Relaxed structures from a DFT study of Co on Zr's site in PbZrO3 (Pbam)

They can include metastable forms and reference structures, such as a clean host or a free molecule. Learned potentials proposed many of the starting structures, and made any amorphous part.

A periodic cell (CoO96Pb32Zr31, charge +6, atomic moments summing to 1 μB), relaxed in r2SCAN with forces of up to 0.10 eV/Å left:
160
Lattice="0 11.8259 -8.2202 0 -11.8259 -8.2202 -11.8314 0 -8.2202" pbc="T T T"
Zr -10.271 -1.449 -22.559
O -8.831 0.026 -22.426
O -11.641 0.325 -22.393
O -10.498 -1.773 -20.517
Pb -10.661 1.49 -20.495
O -5.877 0.145 -18.963
O -11.715 0.147 -18.822
O -8.739 -0.088 -18.686
O -8.855 3.007 -18.65
O -11.624 6.125 -18.6
Zr -10.313 -7.341 -18.474
Zr -7.406 1.502 -18.469
Zr -10.298 -1.413 -18.439
Zr -10.451 4.481 -18.437
O -6.233 -2.695 -18.319
O -11.755 2.975 -18.299
O -11.387 -5.448 -18.211
O -5.779 2.954 -18.156
O -9.281 -3.243 -18.003
O -4.742 -1.197 -16.455
O -7.201 1.24 -16.453
Pb -10.653 1.538 -16.473
Pb -4.662 1.638 -16.452
O -10.009 4.722 -16.47
O -7.676 -4.839 -16.412
Pb -10.064 -4.566 -16.371
Pb -7.149 -1.501 -16.435
O -10.633 -0.979 -16.44
Pb -7.565 4.492 -16.365
O -7.709 6.982 -16.448
Pb -10.093 7.474 -16.389
Pb -7.569 -7.459 -16.326
O -9.863 -6.779 -16.29
Pb -10.603 -10.409 -16.249
O -11.73 -8.139 -14.975
O -2.628 3.155 -14.798
O -9.192 -3.282 -14.734
O -9.013 8.797 -14.652
O -6.151 -2.792 -14.616
O -0.188 -2.706 -14.591
O -11.605 2.806 -14.568
O -5.665 2.865 -14.623
O -8.91 -8.701 -14.502
Co -10.316 -7.171 -14.519
O -11.248 -5.538 -14.535
O -3.176 -3.118 -14.477
O -8.621 3.182 -14.46
Zr -4.462 -7.371 -14.377
Zr -10.344 -1.484 -14.432
Zr -4.423 -1.483 -14.376
Zr -1.609 1.376 -14.356
Zr -7.452 1.459 -14.379
Zr -10.398 4.453 -14.354
Zr -4.429 4.506 -14.367
Zr -7.357 7.427 -14.36
Zr -7.268 -4.452 -14.342
O -2.988 0.002 -14.251
O -5.941 5.88 -14.264
O -11.773 5.968 -14.308
O -5.769 -5.796 -14.232
O -8.898 -0.005 -14.207
O -8.697 -6.155 -13.96
O -2.874 -5.891 -14.037
O -5.925 0.029 -14.015
O -8.857 5.923 -13.989
O -2.824 5.892 -13.95
O -10.469 -7.533 -12.586
Pb -10.614 1.395 -12.457
Pb -7.578 4.463 -12.485
Pb -4.627 -10.38 -12.392
O -7.181 -9.61 -12.382
Pb -8.272 -7.717 -12.449
Pb -1.712 -7.358 -12.429
Pb -10.179 -4.518 -12.442
Pb -4.078 -4.436 -12.409
O -10.544 -1.863 -12.358
O -1.336 1.877 -12.364
O -4.22 -7.717 -12.321
O -1.462 -4.103 -12.268
O -7.511 -4.033 -12.35
O -4.597 -1.818 -12.297
Pb -7.09 -1.452 -12.262
Pb -4.792 1.46 -12.322
O -7.228 1.856 -12.315
O -4.194 4.083 -12.336
O -10.411 4.226 -12.25
Pb -1.691 4.483 -12.339
O -7.565 7.782 -12.292
O -4.611 10.032 -12.348
Pb -7.101 10.342 -12.275
Pb -1.164 -1.639 -12.151
Pb -10.043 7.33 -12.234
Pb -4.16 7.399 -12.162
O -8.631 -6.169 -10.853
O -2.742 -6.003 -10.654
O -2.819 5.913 -10.664
O -5.862 0.072 -10.563
O -11.711 0.197 -10.596
O -8.73 5.849 -10.637
O -8.795 -0.061 -10.482
O -5.721 6.102 -10.472
O -2.863 -0.084 -10.398
Zr -1.518 -10.347 -10.253
Zr -4.446 -7.347 -10.295
O -5.707 -5.735 -10.254
Zr -7.336 -4.461 -10.336
Zr -10.262 -1.469 -10.289
Zr -7.492 1.506 -10.281
Zr -1.554 1.484 -10.292
Zr -4.448 4.443 -10.288
Zr -1.377 7.416 -10.284
Zr -4.394 10.393 -10.281
Zr -1.4 -4.46 -10.208
Zr -4.371 -1.477 -10.247
Zr -7.302 7.345 -10.245
O -3.191 8.717 -10.242
O -0.325 -2.625 -10.072
O -0.256 9.172 -10.076
O -9.076 -3.147 -10.021
O -6.113 -2.822 -10.014
O -5.818 2.952 -10.025
O -2.842 3.051 -9.966
O -3.098 -3.144 -9.908
O -8.888 3.022 -9.927
O -2.848 -8.765 -9.776
O -0.191 -8.415 -9.712
Pb -4.36 -4.467 -8.306
Pb -4.714 1.547 -8.277
O -1.135 -10.614 -8.184
Pb -1.675 -7.527 -8.249
O -4.029 -6.958 -8.196
O -1.68 -5.249 -8.192
Pb -7.137 -1.533 -8.239
Pb -1.314 -1.434 -8.23
O -10.614 -1.086 -8.221
O -4.732 -1.117 -8.2
O -7.173 1.223 -8.214
O -1.171 1.223 -8.215
Pb -1.747 4.366 -8.21
O -4.107 4.872 -8.23
O -1.741 7.228 -8.228
Pb -4.14 7.4 -8.183
Pb -1.201 10.312 -8.203
O -0.123 -2.883 -6.691
O -2.998 -3.041 -6.462
O -5.785 2.943 -6.509
O -6.064 -2.829 -6.426
O -2.76 3.111 -6.421
Zr -1.46 -4.4 -6.209
Zr -4.359 -1.485 -6.168
Zr -7.415 1.453 -6.2
Zr -1.374 7.414 -6.164
Zr -1.536 1.472 -6.137
O -2.999 0.056 -5.982
O -0.007 -0.024 -5.773
O -5.912 0.115 -5.767
O -1.297 -4.1 -4.177
O -1.35 1.899 -4.064
Pb -1.167 -1.515 -4.008
O -2.928 0.033 -2.19

A periodic cell (CoO96Pb32Zr31, charge -5), relaxed in r2SCAN:
160
Lattice="0 11.8259 -8.2202 0 -11.8259 -8.2202 -11.8314 0 -8.2202" pbc="T T T"
O -8.806 -0.08 -22.469
Pb -10.418 1.935 -21.056
O -10.573 -1.792 -20.577
O -10.169 4.133 -20.416
O -5.871 0.013 -18.823
O -8.815 -0.064 -18.576
Zr -10.397 -7.365 -18.526
O -9.036 -3.065 -18.46
Zr -10.293 -1.46 -18.513
Zr -7.482 1.467 -18.493
Zr -10.412 4.469 -18.431
O -11.69 -8.969 -18.254
O -6.089 -2.812 -18.299
O -5.801 2.847 -18.232
O -11.719 2.882 -18.123
O -8.779 2.986 -18.097
O -10.18 -6.994 -16.5
Pb -7.128 -1.492 -16.508
O -1.252 1.207 -16.466
Pb -4.73 1.554 -16.46
Pb -7.653 4.406 -16.463
Pb -10.074 7.48 -16.464
Pb -10.638 -10.13 -16.43
O -7.678 -4.642 -16.439
Pb -10.207 -4.535 -16.366
O -10.612 -1.209 -16.436
O -4.736 -1.127 -16.444
O -7.073 1.067 -16.423
Pb -10.616 1.549 -16.449
O -10.024 4.833 -16.385
O -7.666 7.08 -16.428
Pb -8.015 -7.383 -16.027
O -5.774 2.813 -14.688
O -11.661 2.857 -14.696
O -11.674 -9.053 -14.59
O -3.171 -3.115 -14.614
O -6.152 -2.684 -14.612
O -8.692 3.075 -14.646
O -9.074 8.725 -14.605
Co -11.655 -7.101 -14.506
O -9.139 -3.178 -14.499
O -2.834 3.089 -14.513
O -8.71 -8.962 -14.445
Zr -4.506 -7.383 -14.39
O -11.406 -5.26 -14.44
Zr -7.277 -4.393 -14.392
Zr -10.308 -1.489 -14.392
Zr -4.386 -1.488 -14.388
Zr -1.578 1.448 -14.402
Zr -7.454 1.465 -14.37
Zr -4.508 4.428 -14.382
Zr -10.41 4.465 -14.358
Zr -7.341 7.385 -14.389
Zr -10.292 10.386 -14.405
O -5.766 -5.769 -14.287
O -8.834 -0.055 -14.231
O -2.993 -0.002 -14.229
O -0.062 -0.049 -14.158
O -5.991 5.875 -14.219
O -8.637 -5.929 -14.06
O -2.924 -5.948 -13.978
O -5.89 0.042 -13.951
O -11.762 0.054 -13.994
O -8.866 5.91 -13.975
O -3.083 5.977 -14.032
Pb -10.088 -4.613 -12.629
Pb -1.506 4.434 -12.639
Pb -7.883 -7.418 -12.477
O -4.385 -7.705 -12.351
Pb -4.176 -4.498 -12.369
O -1.325 1.795 -12.351
O -7.233 -10.082 -12.296
Pb -1.821 -7.38 -12.29
O -7.404 -4.058 -12.332
O -1.624 -4.041 -12.343
O -10.532 -1.858 -12.332
O -4.583 -1.845 -12.325
Pb -7.078 -1.444 -12.325
Pb -1.117 -1.364 -12.342
Pb -10.658 1.448 -12.291
Pb -4.767 1.475 -12.303
O -7.244 1.863 -12.319
O -10.214 4.042 -12.347
O -4.626 4.131 -12.32
Pb -7.623 4.503 -12.348
Pb -4.16 7.294 -12.307
Pb -10.017 7.439 -12.292
O -7.486 7.743 -12.34
O -4.558 9.952 -12.32
Pb -7.028 10.307 -12.259
Pb -4.733 -10.294 -12.219
O -2.974 -5.916 -10.706
O -11.813 0.011 -10.654
O -5.91 0.004 -10.666
O -8.875 5.921 -10.699
O -8.794 -5.972 -10.527
O -0.015 -5.904 -10.492
O -0.085 -0.082 -10.515
O -8.839 -0.026 -10.466
O -3.097 6.036 -10.497
O -5.834 -5.824 -10.412
O -2.982 0.038 -10.418
O -5.948 5.904 -10.409
Zr -1.554 -10.339 -10.293
O -2.948 -8.878 -10.306
Zr -7.352 -4.463 -10.319
Zr -1.434 -4.426 -10.322
Zr -10.284 -1.475 -10.303
Zr -4.374 -1.457 -10.281
Zr -1.481 1.495 -10.33
Zr -4.484 4.436 -10.313
O -0.015 5.908 -10.347
Zr -7.359 7.372 -10.253
Zr -1.419 7.374 -10.277
Zr -4.336 10.353 -10.276
Zr -4.491 -7.371 -10.248
Zr -7.468 1.51 -10.242
O -3.139 -3.088 -10.01
O -8.989 -3.035 -9.972
O -0.16 -2.872 -10.04
O -6.075 -2.816 -9.991
O -5.739 2.794 -10.002
O -8.779 3.032 -9.994
O -3.074 8.788 -10.006
O -0.163 8.979 -9.994
O -2.883 2.991 -9.888
O -1.775 -4.803 -8.25
Pb -7.132 -1.581 -8.258
Pb -1.217 -1.471 -8.295
Pb -4.622 1.575 -8.3
Pb -4.154 7.332 -8.312
O -4.285 -7.075 -8.217
Pb -4.203 -4.397 -8.239
O -10.618 -1.16 -8.242
O -4.702 -1.131 -8.215
O -7.091 1.076 -8.227
O -1.198 1.112 -8.202
Pb -1.754 4.348 -8.245
O -4.153 4.79 -8.204
O -1.78 7.046 -8.206
Pb -1.16 10.305 -8.224
Pb -1.522 -7.319 -8.118
O -3.125 -3.083 -6.453
O -0.169 8.969 -6.463
O -6.069 -2.841 -6.42
O -5.735 2.818 -6.408
O -2.794 3.064 -6.406
O -0.322 -2.66 -6.346
Zr -1.454 -4.463 -6.19
Zr -4.354 -1.473 -6.165
Zr -7.338 1.366 -6.18
Zr -1.514 1.472 -6.17
Zr -1.429 7.383 -6.159
O -2.873 -0.055 -5.979
O -0.004 5.916 -5.985
O -5.839 -0.035 -5.732
Pb -1.15 -1.487 -4.209
O -1.605 -4.172 -4.116
O -1.251 1.839 -4.131
O -2.926 -0.026 -2.252

A periodic cell (CoO96Pb32Zr31, charge -4, atomic moments summing to 1.2 μB), relaxed in r2SCAN:
160
Lattice="0 11.8259 -8.2202 0 -11.8259 -8.2202 -11.8314 0 -8.2202" pbc="T T T"
O -8.817 -0.071 -22.475
Pb -10.416 1.867 -21.022
O -10.569 -1.802 -20.569
O -10.169 4.085 -20.421
O -5.876 -0.001 -18.833
O -8.823 -0.056 -18.574
Zr -10.402 -7.368 -18.518
O -9.03 -3.076 -18.459
Zr -10.282 -1.468 -18.506
Zr -7.473 1.461 -18.495
Zr -10.404 4.467 -18.443
O -6.075 -2.82 -18.3
O -11.679 -8.973 -18.246
O -5.768 2.829 -18.235
O -11.71 2.875 -18.123
O -8.767 2.987 -18.093
Pb -10.611 -10.181 -16.459
O -10.153 -6.988 -16.505
Pb -7.118 -1.501 -16.509
Pb -4.718 1.524 -16.457
Pb -10.071 7.467 -16.464
O -7.67 -4.651 -16.439
O -10.609 -1.205 -16.432
O -4.731 -1.13 -16.444
O -7.058 1.064 -16.423
Pb -10.597 1.553 -16.448
Pb -7.659 4.397 -16.449
O -10.023 4.838 -16.391
O -7.674 7.083 -16.432
Pb -10.204 -4.557 -16.329
Pb -7.989 -7.397 -16.068
O -5.752 2.825 -14.682
O -11.65 2.854 -14.687
O -8.699 3.049 -14.679
O -11.625 -9.105 -14.613
O -3.161 -3.118 -14.606
O -6.148 -2.692 -14.61
O -9.074 8.714 -14.594
Co -11.536 -7.211 -14.494
O -9.144 -3.182 -14.492
O -2.782 3.099 -14.526
O -8.688 -8.942 -14.448
Zr -4.489 -7.391 -14.391
O -11.498 -5.356 -14.435
Zr -7.267 -4.409 -14.392
Zr -10.302 -1.482 -14.39
Zr -4.384 -1.496 -14.386
Zr -1.562 1.419 -14.407
Zr -7.439 1.462 -14.369
Zr -4.488 4.43 -14.379
Zr -10.392 4.459 -14.359
Zr -7.328 7.381 -14.395
Zr -10.289 10.374 -14.401
O -5.768 -5.792 -14.274
O -5.913 5.916 -14.262
O -8.828 -0.052 -14.227
O -2.997 0.002 -14.215
O -11.811 5.919 -14.205
O -8.663 -5.917 -14.074
O -0.064 -0.065 -14.132
O -2.913 -5.949 -13.982
O -11.763 0.051 -13.988
O -8.831 5.89 -13.982
O -2.989 5.947 -14.024
O -5.883 0.034 -13.948
Pb -10.084 -4.601 -12.636
Pb -1.508 4.39 -12.621
Pb -7.897 -7.438 -12.524
Pb -4.144 -4.482 -12.375
O -1.298 1.83 -12.353
Pb -4.75 -10.331 -12.258
O -7.241 -10.085 -12.298
O -4.329 -7.721 -12.338
Pb -1.8 -7.373 -12.284
O -7.41 -4.066 -12.334
O -1.617 -4.053 -12.338
O -10.533 -1.851 -12.329
O -4.573 -1.855 -12.324
Pb -7.078 -1.452 -12.328
Pb -1.116 -1.395 -12.327
Pb -10.646 1.448 -12.303
Pb -4.756 1.457 -12.299
O -7.241 1.856 -12.322
O -10.186 4.036 -12.345
O -4.54 4.144 -12.329
Pb -7.64 4.504 -12.306
Pb -4.158 7.265 -12.297
Pb -10.001 7.443 -12.298
O -7.468 7.731 -12.347
O -4.552 9.945 -12.329
Pb -7.03 10.292 -12.267
O -2.958 -5.917 -10.683
O -5.903 -0.001 -10.678
O -8.865 5.915 -10.698
O -8.815 -5.957 -10.56
O -11.81 0.014 -10.647
O -0.015 -5.914 -10.491
O -0.087 -0.093 -10.516
O -8.839 -0.02 -10.467
O -3.082 6.037 -10.503
O -5.824 -5.83 -10.364
O -2.979 0.039 -10.416
O -5.937 5.899 -10.422
O -0.013 5.901 -10.38
Zr -1.546 -10.345 -10.292
Zr -4.496 -7.381 -10.27
Zr -7.357 -4.47 -10.323
Zr -1.423 -4.429 -10.308
Zr -10.274 -1.481 -10.3
Zr -4.368 -1.46 -10.282
Zr -1.472 1.491 -10.327
Zr -4.476 4.431 -10.306
Zr -7.352 7.37 -10.251
Zr -1.409 7.37 -10.285
Zr -4.336 10.346 -10.285
O -2.85 -8.794 -10.19
Zr -7.459 1.504 -10.249
O -3.124 -3.086 -10.004
O -8.981 -3.036 -9.979
O -0.153 -2.873 -10.035
O -6.066 -2.825 -9.991
O -5.723 2.79 -10.019
O -8.758 3.039 -9.993
O -3.065 8.791 -9.997
O -0.156 8.983 -9.997
O -2.862 3.001 -9.902
Pb -4.218 -4.414 -8.287
Pb -7.131 -1.584 -8.27
Pb -1.207 -1.433 -8.323
Pb -4.61 1.566 -8.296
Pb -4.134 7.339 -8.306
O -1.234 -10.623 -8.241
Pb -1.637 -7.362 -8.179
O -4.162 -7.079 -8.225
O -1.763 -4.845 -8.24
O -10.616 -1.16 -8.237
O -4.71 -1.111 -8.221
O -7.076 1.084 -8.23
O -1.195 1.114 -8.205
Pb -1.734 4.345 -8.246
O -4.147 4.782 -8.206
O -1.761 7.053 -8.208
Pb -1.163 10.278 -8.225
O -3.14 -3.078 -6.49
O -0.163 8.966 -6.459
O -6.082 -2.822 -6.428
O -0.31 -2.663 -6.355
O -5.716 2.807 -6.388
O -2.78 3.066 -6.422
Zr -1.488 -4.376 -6.192
Zr -4.359 -1.466 -6.173
Zr -7.344 1.369 -6.189
Zr -1.51 1.475 -6.169
Zr -1.414 7.372 -6.16
O -2.882 -0.046 -5.989
O -5.837 -0.028 -5.722
Pb -1.143 -1.461 -4.179
O -1.611 -4.135 -4.116
O -1.267 1.84 -4.124
O -2.947 0.001 -2.25

A periodic cell (CoO48Pb16Zr15, charge -1, atomic moments summing to 3.9 μB), relaxed in r2SCAN with forces of up to 0.16 eV/Å left:
80
Lattice="-5.9157 0 8.2202 5.9157 0 8.2202 0 11.8259 0" pbc="T T T"
O -0.151 8.961 1.774
O 0.236 2.856 1.929
Co 1.258 4.625 2.072
O -0.017 5.884 2.175
O -0.026 11.811 2.375
Pb 1.173 1.782 3.887
Pb 1.789 7.345 4.035
O -1.323 1.828 4.103
O 1.562 4.167 4.059
Pb -1.817 4.475 4.068
O -1.649 7.745 4.104
O 1.325 9.988 4.104
Pb -1.127 10.477 4.127
O -2.959 5.902 5.816
O 2.923 5.943 5.807
O -0.043 11.774 5.857
O -0.004 5.943 6.009
O -2.911 11.816 5.979
Zr 1.411 4.485 6.142
Zr 1.548 10.41 6.132
O 3.031 11.795 6.061
Zr -1.508 1.512 6.158
Zr 4.389 1.51 6.164
Zr -1.422 7.393 6.164
Zr -4.36 10.409 6.172
O 0.194 2.831 6.368
O -2.809 3.068 6.412
O 3.099 3.08 6.381
O -3.19 8.705 6.354
O 2.771 8.758 6.428
O -0.158 8.979 6.436
O -1.156 1.158 8.219
O 4.744 1.25 8.222
Pb 1.229 1.586 8.173
Pb 4.152 4.417 8.209
O 1.768 4.76 8.212
O 4.134 7.029 8.211
O -1.795 7.099 8.21
Pb 1.724 7.495 8.172
Pb -1.162 10.335 8.166
Pb 4.753 10.346 8.196
O -4.693 10.624 8.21
O 1.194 10.705 8.219
Pb -4.648 1.831 8.31
O -4.256 4.59 8.269
Pb -4.185 7.466 8.269
Pb -1.908 4.418 8.37
O 2.802 8.768 9.992
O -0.151 8.98 10.001
O 0.228 2.805 10.054
O -2.743 3.049 10.146
O 3.158 3.131 10.054
O -3.159 8.733 10.051
Zr -1.491 1.435 10.276
Zr 4.377 1.496 10.255
Zr 1.407 4.483 10.273
Zr -1.426 7.421 10.258
Zr 4.438 7.439 10.263
Zr -4.376 10.396 10.275
Zr 1.542 10.386 10.277
O 2.957 0.034 10.41
O -0.077 5.876 10.388
O -2.933 11.818 10.412
O -3.03 5.899 10.524
O 2.951 5.922 10.638
O 0.014 11.797 10.669
Pb -1.951 4.419 12.115
O -1.298 1.816 12.333
O 1.625 4.093 12.326
O -1.665 7.721 12.308
O 1.354 9.976 12.325
Pb 1.162 1.541 12.367
Pb 1.793 7.439 12.43
Pb -1.131 10.389 12.401
O 0.007 11.818 14.009
O 0.038 5.982 14.273
Zr 1.411 4.484 14.384
Zr -1.449 7.381 14.369
O 0.19 2.831 14.571
O -0.222 9.032 14.574

A periodic cell (CoO96Pb32Zr31, charge -1, atomic moments summing to 3.9 μB), relaxed in r2SCAN:
160
Lattice="0 11.8259 -8.2202 0 -11.8259 -8.2202 -11.8314 0 -8.2202" pbc="T T T"
O -8.853 -0.016 -22.458
Pb -10.653 1.751 -20.773
O -10.521 -1.842 -20.553
O -10.265 4.143 -20.59
O -5.895 0.005 -18.869
O -8.816 -0.045 -18.606
Zr -10.421 -7.363 -18.475
Zr -10.292 -1.439 -18.508
Zr -7.457 1.479 -18.504
Zr -10.416 4.467 -18.514
O -6.124 -2.801 -18.269
O -11.652 2.833 -18.258
O -8.721 3.073 -18.254
O -9.086 -3.103 -18.249
O -5.728 2.817 -18.239
Pb -7.143 -1.517 -16.455
Pb -10.613 1.556 -16.459
Pb -7.683 4.39 -16.457
O -10.155 -7.206 -16.395
O -7.686 -4.745 -16.447
Pb -10.099 -4.384 -16.414
O -10.639 -1.125 -16.434
O -4.741 -1.142 -16.44
O -7.088 1.138 -16.438
Pb -4.709 1.532 -16.447
O -10.063 4.769 -16.443
O -7.697 7.052 -16.442
Pb -10.091 7.467 -16.45
Pb -10.59 -10.066 -16.348
Pb -7.82 -7.414 -16.289
O -9.068 -3.088 -14.645
O -3.149 -3.086 -14.634
O -6.103 -2.826 -14.626
O -11.629 2.811 -14.618
O -5.718 2.815 -14.634
O -8.68 3.1 -14.633
O -2.76 3.119 -14.607
O -9.067 8.733 -14.627
O -11.59 -8.995 -14.517
O -8.676 -8.775 -14.518
Zr -4.501 -7.377 -14.387
Co -10.546 -7.231 -14.371
Zr -7.345 -4.434 -14.392
Zr -10.301 -1.458 -14.375
Zr -4.387 -1.461 -14.382
Zr -7.453 1.472 -14.382
Zr -1.552 1.479 -14.394
Zr -10.414 4.456 -14.38
Zr -4.501 4.45 -14.384
Zr -7.345 7.38 -14.385
Zr -10.292 10.38 -14.39
O -11.822 -5.962 -14.268
O -5.94 -5.923 -14.25
O -8.872 0.002 -14.225
O -2.975 0.023 -14.24
O -5.915 5.919 -14.237
O -8.924 -5.927 -14.105
O -0.032 -0.02 -14.061
O -2.978 -5.901 -14.005
O -5.924 -0.002 -13.996
O -8.877 5.913 -14.006
O -2.951 5.907 -14.005
Pb -7.861 -7.424 -12.529
Pb -10.047 -4.5 -12.387
Pb -1.791 4.457 -12.352
Pb -4.75 -10.352 -12.325
O -7.218 -10.022 -12.325
O -4.292 -7.745 -12.333
Pb -1.811 -7.378 -12.327
Pb -4.117 -4.443 -12.332
O -7.585 -4.099 -12.344
O -1.638 -4.071 -12.332
O -10.516 -1.863 -12.331
O -4.582 -1.834 -12.331
Pb -7.081 -1.45 -12.313
Pb -1.135 -1.401 -12.332
Pb -10.678 1.5 -12.31
Pb -4.759 1.482 -12.312
O -1.324 1.821 -12.332
O -7.241 1.851 -12.331
O -10.199 4.081 -12.326
O -4.291 4.084 -12.331
Pb -7.737 4.444 -12.305
Pb -10.036 7.407 -12.321
Pb -4.127 7.364 -12.308
O -7.566 7.749 -12.33
O -4.575 9.979 -12.329
Pb -7.063 10.362 -12.306
O -2.972 -5.907 -10.664
O -5.924 -0.004 -10.665
O -2.963 5.913 -10.66
O -8.904 -5.891 -10.636
O -0.062 -0.069 -10.574
O -8.89 5.916 -10.623
O -8.856 -0.004 -10.473
O -5.903 5.937 -10.455
O -5.892 -5.879 -10.384
O -0.025 -5.923 -10.429
O -2.983 0.026 -10.421
O -0.02 5.915 -10.41
Zr -1.531 -10.346 -10.272
Zr -4.507 -7.375 -10.285
Zr -7.356 -4.46 -10.294
Zr -1.427 -4.437 -10.282
Zr -4.381 -1.459 -10.281
Zr -10.287 -1.45 -10.275
Zr -7.459 1.486 -10.271
Zr -1.514 1.471 -10.287
Zr -4.502 4.45 -10.276
Zr -7.344 7.382 -10.272
Zr -1.427 7.388 -10.274
Zr -4.373 10.364 -10.275
O -2.768 -8.719 -10.051
O -11.639 2.81 -10.08
O -5.705 2.798 -10.057
O -9.057 -3.073 -10.015
O -3.151 -3.094 -10.026
O -0.165 -2.859 -9.995
O -6.117 -2.817 -10.048
O -8.692 3.095 -10.044
O -2.773 3.094 -10.028
O -3.166 8.713 -10.043
O -0.201 9.015 -10.027
Pb -1.18 -1.497 -8.263
O -1.178 -10.605 -8.216
Pb -1.733 -7.426 -8.213
O -4.132 -7.049 -8.222
O -1.794 -4.811 -8.224
Pb -4.194 -4.396 -8.246
Pb -7.131 -1.553 -8.233
O -10.632 -1.157 -8.226
O -4.739 -1.145 -8.222
O -7.088 1.133 -8.225
O -1.177 1.163 -8.214
Pb -4.686 1.537 -8.237
Pb -1.745 4.378 -8.232
O -4.138 4.777 -8.222
O -1.795 7.045 -8.22
Pb -4.174 7.444 -8.212
Pb -1.17 10.325 -8.207
O -3.129 -3.106 -6.416
O -0.163 -2.858 -6.443
O -6.098 -2.828 -6.414
O -5.707 2.801 -6.401
O -2.765 3.102 -6.408
O -0.178 8.989 -6.435
Zr -1.451 -4.419 -6.177
Zr -4.372 -1.472 -6.164
Zr -7.424 1.438 -6.166
Zr -1.536 1.468 -6.162
Zr -1.425 7.388 -6.163
O -2.962 0.004 -6.019
O -0.014 5.909 -6.012
O -5.893 -0.018 -5.773
O -0.014 -0.016 -5.778
O -1.612 -4.098 -4.118
Pb -1.148 -1.452 -4.082
O -1.331 1.843 -4.113
O -0.017 -0.012 -2.454
O -2.947 -0.003 -2.196
